DFT results

* rocksalt terbium monosulfide: r2SCAN meta-GGA ΔHf -2.3 eV per atom
* IrSiAs (Pmn21): r2SCAN meta-GGA ρ 10.03 g/cm3, decomposition energy (negative if stable) 88 meV per atom, cohesive energy of the solid 5.40 eV per atom, electronic DOS g(EF) 0.02 per eV per atom
* RbNa2PO4 (I-42m): the Bethe-Salpeter equation (on r²SCAN's bands) S1 exciton binding energy (BSE) 1.179 eV, energy of the lowest singlet exciton relative to the lowest triplet 184.2 meV
* Mg2Ir3Ge (P63/mmc): r2SCAN meta-GGA atomic volume 16 Å³/atom
* Rh6TlAs4 (P-6m2): r²SCAN with spin-orbit coupling Fermi-surface-averaged spin splitting in r²SCAN 33 meV
* Ba4Hg3 (I-43d): a learned potential, at 300 K with vibrations, on a structure that the potential relaxed and DFT didn't finite-temperature volume V at 300 K (MLIP, vibrations included) 39.99 Å³/atom
* KLi4Bi2I (P4/mmm): r²SCAN+rVV10 ν_NQR of the highest-frequency ²⁰⁹Bi line 193.43 MHz
* K5Ti3O6F5 (P21): r²SCAN+rVV10 minimum principal piezoelectric strain coefficient for a field along the polar axis -4.3 pC/N, maximum thickness-shear electromechanical coupling coefficient k² 60.7 %, maximum e31,f 3.00 C m⁻², maximum piezoelectric energy-harvesting FOM (e31,f)²/(ε_0ε_r) 36.7 GPa
* Tl18VO4(PO4)5 (P3): r²SCAN+rVV10 atomic volume 19 Å³/atom
* LaBe2N2 (I41/amd): r2SCAN meta-GGA total magnetic moment per atom 0.0 μB/atom
* YScSCl2 (P3m1): r²SCAN+rVV10 atomic volume 22 Å³/atom
* palladium diselenide (PdSe2) (Pa-3): r²SCAN+rVV10 ρ 7.35 g/cm3, decomposition energy (negative if stable) 27 meV per atom, cohesive energy of the solid 3.58 eV per atom, electronic DOS g(EF) 0.59 per eV per atom; vs measured: PdSe2 (distorted pyrite-type orthorhombic, Pbca): density = 6.77 g/cm³
* MgMoPt (F-43m): DFT (PBE) ρ 9.33 g/cm3, decomposition energy (negative if stable) 580 meV per atom, cohesive energy of the solid 4.44 eV per atom, electronic DOS g(EF) 0.41 per eV per atom
* CsYO2 (P63/mmc): r2SCAN meta-GGA electron effective mass m* 0.48 m_0
* scandium oxybromide (ScOBr) (Cmcm): r²SCAN+D4 atomic volume 21 Å³/atom; vs measured: ScOBr (Pmmn): volume = 20.36 Å³/atom (293 K, diffraction)
* silver tetrachloropalladate (Ag2PdCl4) (P4/mmm): r2SCAN meta-GGA ρ 4.87 g/cm3, decomposition energy (negative if stable) 59 meV per atom, cohesive energy of the solid 2.74 eV per atom
* thallium tellurite (Tl2TeO3) (C2): optB86b-vdW total magnetic moment per atom 0.0 μB/atom
* Ti3O (P-31c): r²SCAN+rVV10 ρ 4.94 g/cm3, cohesive energy of the solid 5.96 eV per atom, electronic DOS g(EF) 0.52 per eV per atom
* cesium graphite (CsC8) (P6/mmm): r2SCAN meta-GGA total magnetic moment per atom 0.0 μB/atom
* LiIn2Sb (P4/mmm): r2SCAN meta-GGA ΔHf -0.2 eV per atom
* LiAgSnS3 (Cc): r²SCAN+rVV10 ρ 4.02 g/cm3, decomposition energy (negative if stable) 26 meV per atom, cohesive energy of the solid 3.59 eV per atom
* MgSb2O6 (P-31m): DFT (PBE) total magnetic moment per atom 0.0 μB/atom
* germanium telluride (GeTe) (Cmc21): r²SCAN+rVV10 ρ 5.85 g/cm3, decomposition energy (negative if stable) 55 meV per atom, cohesive energy of the solid 3.30 eV per atom; vs measured: GeTe (R3m): density = 6.2 g/cm³ (approximate), cohesive energy = 589 kJ/mol (heats of formation)
* Mn3B4 (Immm), double counting: fixed, kelvin: 600: PBEsol+DMFT at 600 K with a fixed double counting, paramagnetic DMFT gap in the paramagnetic phase 0.0 eV, max. long-lived local moment mz (DMFT, PM phase) 1.5 μ_B, highest DMFT-calculated instantaneous local moment along the quantization axis 2.36 μ_B; vs measured: Mn3B4 (Immm): band gap = 0 eV (metallic, no gap)